First-principles data

CdCl2 (space group R-3m) | PBE+D3(BJ) | electron effective mass m*: 0.37 m_0
stishovite (SiO2) (space group P42/mnm, tetragonal), +3% strain applied along the [100] axis | PET-OMat-S (machine-learned potential) | strain energy: 7.312 meV/atom | uniaxial normal stress (compression negative): 9.806 GPa
monoclinic Ga5InSe4S2 (space group Cm, monoclinic), +2.4% isotropic strain within the (100) plane | PBE+D3 | harmonic average of the effective mass of holes over crystal directions: 0.231 m_0
trigonal MoW2O9 (space group P-3m1, trigonal) | PBEsol (remark: doubtful: the gap is so narrow that the bands may be inverted) | harmonic average of the effective mass of holes over crystal directions: 1.682 m_0
tetragonal ordered Hf0.5Zr0.5Si (space group P4/mmm, tetragonal) | PBE | compression modulus: 117 GPa
monoclinic PtHfS2Se2 (space group P2/m, monoclinic) | revPBE | computed minimum direct band gap: 0.428 eV
rhombohedral InTiO3 (space group R3c, rhombohedral) | SevenNet-l3i5 (machine-learned potential) | formation energy from the elements: -2.17 eV atom⁻¹
rutile TiO2 (space group P42/mnm), -1.2% biaxial strain in the (110) plane | rigid-ion Morse (force field) | volume: 10.3 A^3/atom [experiment: unstrained TiO2 (P42/mnm): volume = 10.41 Å³/atom (diffraction)]
Mg4Sb2Se (space group P4/mmm) | r2SCAN | density of states within about 0.2 eV of the Fermi energy: 0.358 states/eV per atom
hexagonal MnB2 (space group P6/mmm, hexagonal), at p = 5 GPa | PBEsol | volume: 7.3 A^3/atom [experiment: MnB2 (P6/mmm) at ambient pressure: volume = 7.93 Å³/atom (diffraction)]
nickeline (NiAs) | AM05 (remark: without LO-TO splitting) | highest optical phonon frequency at Γ: 318 cm-1
triclinic Ag4TeO5 (space group P-1, triclinic) | PBEsol | density: 7.669 g cm⁻³ | mean nearest-neighbor separation: 2.058 Å | a-axis lattice constant: 6.021 Å | unit cell dimension b: 6.247 Å | c-axis length: 8.438 Å
AuZn (space group R-3m) | PBEsol | density of states within about 0.2 eV of the Fermi energy: 0.304 states/eV per atom | ΔE (vs. P63/mmc phase): -21.95 meV/atom
rhombohedral Pd6CoPt (space group R-3m, rhombohedral) | PBE | total magnetic moment per atom: 0.37 μB per atom
trigonal ordered MgS0.5Te0.5 (space group P3m1, trigonal) | SCAN | volume: 27.6 A^3/atom
InGaSSe (space group P3m1) | GLLB-SC | harmonic average of the effective mass of holes over crystal directions: 0.333 m_0
2H-AlN, +2.25% shear deformation between [1-100] and [0001] | WC | strain energy: 1.845 meV/atom | σ_shear: 2.494 GPa
hexagonal NbMn3Cu2O8 (space group P63mc, hexagonal) | PBE+U | volume: 11.5 A^3/atom
hcp Pt (space group P63/mmc) | PBE | density of states within about 0.2 eV of the Fermi energy: 1.917 states/eV per atom | mean carrier speed at the Fermi energy: 3.689 10⁵ m/s
InGaAlN3 (space group Cm), +2.4% biaxial strain in the (010) plane | HSE06@PBE | computed minimum direct band gap: 1.863 eV
Sn2Pb2I7Br, free-standing 2D crystal, +1% equibiaxial in-plane strain | HSE06 (remark: doubtful) | E_vac − E_CBM: 3.94 eV
hexagonal AgK5Se3 (space group P-62m, hexagonal) | SevenNet-l3i5 (machine-learned potential) | C44: 1.82 GPa | VRH Poisson's ratio: 0.381
monoclinic Nb2VTaO10 (space group Cm, monoclinic), at p = 2.5 GPa | vdW-DF-cx (remark: doubtful: the cells may differ in a second way, such as a distortion that only some of them made, so their differences needn't come from the stated change) | computed VBM–CBM gap: 1.10 eV
BAlN2 (space group C2) | PBEsol | volume: 8.9 A^3/atom